Simulation summary

## GeS4Si in I-4, +3.6% uniaxial strain along [110]
MACE-MPA-0+D3(BJ) (machine-learned potential) results
volume: 23 Å3/atom

## AlGa2P3 in I-4m2, at 4 GPa
DFT-PBE results
dilatation ΔV/V: -4.487 %

## Ge in P63/mmc
DFT-PBEsol results
remark: doubtful
Fermi velocity averaged over the Fermi surface: 13.03 10⁵ m/s

## thorium germanate in I41/a, +0.75% biaxial strain in the (001) plane
PET-OMat-S (machine-learned potential) results
volume: 13 Å3/atom
measured: unstrained ThGeO4 (I41/amd): volume 14.24 Å³/atom (diffraction)

## ClCuPV in Fmm2
DFT (LDA) results
remark: not the ground state; doubtful: it includes the strain energy of another functional's geometry
ΔH_f: -0.2 eV per atom

## InGaAlAs3 in P3m1
SevenNet-0 (machine-learned potential) results
G_H: 22.05 GPa
Hill-averaged Young's modulus: 58.06 GPa
elastic constant C11: 86.26 GPa
elastic constant C12: 38.19 GPa
elastic constant C13: 32.97 GPa
elastic constant C33: 94.56 GPa

## CaH2I2K2 in P4/mmm
PBE+D3(BJ) results
ΔH_f: -1.1 eV per atom

## Ni2PtSi4Ti in Pm, +1.5% uniaxial strain along [001]
DFT-PBEsol results
density of states N(E) averaged over approximately E_F ± 0.2 eV: 0.495 states/eV per atom
E(ε) − E(0): 1.263 meV per atom
uniaxial normal stress (compression negative): 2.027 GPa

## As3ClI2Sn6 in C2/m
DFT-r2SCAN results
density of states N(E) averaged over approximately E_F ± 0.4 eV: 0.109 states/eV per atom

## Ca2H3O6P in P-62m, +3.6% uniaxial strain along [0001], other dimensions held
DFT (LDA) results
CBM effective mass: 0.49 m₀

## AsGa2P in Cm
GFN1-xTB (tight binding) results
G_H: 33.04 GPa
Hill-averaged Young's modulus: 84.32 GPa
Poisson's ratio (Voigt–Reuss–Hill average): 0.276
H_V (empirical estimate): 4.989 GPa
v_L (polycrystal): 4.930 km s⁻¹
transverse wave speed c_T in a polycrystalline solid: 2.741 km s⁻¹

## α-zirconium in P63/mmc, -3.6% biaxial strain in the (0001) plane, other dimensions held
PET-MAD-S 1.6 (machine-learned potential) results
E(ε) − E(0): 39.13 meV per atom
average in-plane stress (tensile positive): -7.731 GPa

## Mn2TeSe in P3m1, spins alternating (11-20) planes
DFT-PBEsol results
volume: 26 Å3/atom

## Cd6SSe2Te3 in C2
PET-OMAD-S (machine-learned potential) results
bulk modulus B: 61 GPa

## wurtzite aluminum arsenide in P63mc, +3% shear strain between [0001] and [11-20]
GW (G0W0 from PBEsol) results
calculated lowest direct bandgap: 2.472 eV
measured: unstrained AlAs (zinc blende, F-43m): smallest direct gap 3.03 eV (300 K)

## MgSc2Ti in Pmm2, at 8 GPa
DFT-PBE results
density of states N(E) averaged over approximately E_F ± 0.2 eV: 1.476 states/eV per atom

## BaBr2Na4S2 in P4/mmm
DFT-PBEsol results
mean electronic dielectric constant ε_∞: 3.284
long-wavelength index of refraction (isotropic average): 1.812

## HfS6TiZr in R3
PBE+D3(BJ) results
ΔH_f: -1.6 eV per atom

## AlGa4InN6 in Cm, +2% biaxial strain in the (010) plane
DFT-PBEsol results
CBM effective mass: 0.15 m₀

## L12 FePd3
PET-OMat-S (machine-learned potential) results
v_L (polycrystal): 4.684 km s⁻¹
transverse wave speed c_T in a polycrystalline solid: 2.487 km s⁻¹
elastic Debye temperature θ_D: 337.8 K

## Mo in Fm-3m
DFT-PBE results
density of states N(E) averaged over approximately E_F ± 0.2 eV: 1.318 states/eV per atom
Fermi velocity averaged over the Fermi surface: 5.251 10⁵ m/s

## cubic perovskite barium titanate
GW (G0W0 from LDA) results
calculated lowest direct bandgap: 3.188 eV
measured: band gap 3.41 eV (thermal gap from high-temperature equilibrium conductivity (above 600 C), conductivity minimum vs PO2)

## chalcopyrite lithium indium telluride
DFT-PBEsol results
calculated lowest direct bandgap: 1.468 eV
measured: band gap 1.5 eV (tetragonal, direct)

## Ti2SSe2Te in P3m1, +3% biaxial strain in the (0001) plane
rev-vdW-DF2 results
remark: doubtful
density of states N(E) averaged over approximately E_F ± 0.2 eV: 0.522 states/eV per atom